Formula & Space group & Case & Functional & Remark & Result & measured \\
\hline
TiNbRu2 & P4/mmm & -1.5% uniaxial strain along [110] & PBEsol & - & V/N 14.7 Å3/atom & - \\
Zr4S2Se3Te3 & P3m1 & - & rVV10 & - & formation energy from the elements -1.09 eV per atom & - \\
Pb6SeTe5 & #10 & [100]–[001] shear strain: +3% & PBEsol & - & me* 0.12 m0 & - \\
Sn3GeO4 & #12 & at a pressure of 6 GPa & rev-vdW-DF2 & - & V/N 15.1 Å3/atom & - \\
Cu2InGaO4 & #164 & - & MACE-MPA-0+D3(BJ) (machine-learned potential) & - & V/N 12.6 Å3/atom & - \\
SnSi3Ge4 & #25 & -4.5% biaxial strain parallel to (001), zero out-of-plane strain & SCAN & doubtful: the gap is so narrow that the bands may be crossed or inverted & calculated lowest direct band-gap energy E_dir 0.389 eV & - \\
GeSiC2 & #187 & - & rev-vdW-DF2 & - & V/N 15.4 Å3/atom & - \\
L10 PtPd & - & biaxially strained by -1.5% in the (001) plane & PBEsol & - & minimum optical phonon frequency ω_min at the Γ point (imaginary modes negative) 145.3 cm^-1 & - \\
Ti2Ta2Co5Ni & #99 & +2% [001] uniaxial strain & PBEsol & - & mean transverse normal strain -0.709 % & - \\
WMoO6 & #4 & biaxially strained by -2% in the (001) plane & PBE0@PBE & - & calculated lowest direct band-gap energy E_dir 3.695 eV & - \\
GeSiO4 & #18 & biaxially strained by -1.2% in the (100) plane & PET-OMAD-S (machine-learned potential) & - & V/N 8.3 Å3/atom & - \\
ScTaB2 & #31 & biaxially strained by -0.75% in the (010) plane & PBEsol & - & lattice parameter along the a axis 3.112 Å; unit-cell edge length b 6.457 Å; cell length c 4.668 Å; ρ 8.765 g/cm3; mean nearest-neighbour (NN) spacing 2.133 Å; shortest Ta–neighbor distance in the first coordination shell 2.379 Å & - \\
CaPbF4 & #123 & - & LDA & - & me* 0.82 m0 & - \\
Rb2AgInCl6 double perovskite & #225 & in the Cs2AgInCl6 lattice & LDA & - & calculated energy gap 0.69 eV & - \\
CoAuCu & #156 & at a pressure of 2.5 GPa & PBE & - & volume strain εV -1.518 % & - \\
Ru2IrPdSi8 & #160 & at a pressure of 6 GPa & PBEsol & - & lattice parameter along the a axis 3.806 Å; cell length c 41.98 Å; ρ 6.862 g/cm3; mean nearest-neighbour (NN) spacing 2.412 Å; average Ir-site bond length (8 nearest neighbors) 2.434 Å & - \\
Ga3PAsSb & #44 & biaxially strained by +1% in the (001) plane & PBEsol & - & E_strain 1.440 meV/atom; mean in-plane normal stress in the tension-positive convention 1.050 GPa & - \\
Nb2Ti2CN & #6 & - & rev-vdW-DF2 & - & D(E) averaged from about 0.2 eV below to about 0.2 eV above EF 0.485 states/eV per atom & - \\
MoCoSi4 & #166 & - & PBE & - & formation energy from the elements -0.18 eV per atom & - \\
SnGeTe4 & - & sheet & PBEsol & - & calculated energy gap 0.00 eV & - \\
lanthanum scandate (LaScO3) & #156 & - & SevenNet-0 (machine-learned potential) & without LO-TO splitting & highest-frequency Γ mode without LO–TO splitting 589 cm^-1 & - \\
W2NbSi6 & #12 & - & LDA & - & calculated energy gap 0.00 eV & - \\
WSnO4 & #52 & - & PBEsol & - & V/N 13.6 Å3/atom & volume = 13.65 Å³/atom (diffraction) \\
Pd3Bi2Se2 & #166 & - & SevenNet-l3i5 (machine-learned potential) & - & formation energy from the elements -0.33 eV per atom & - \\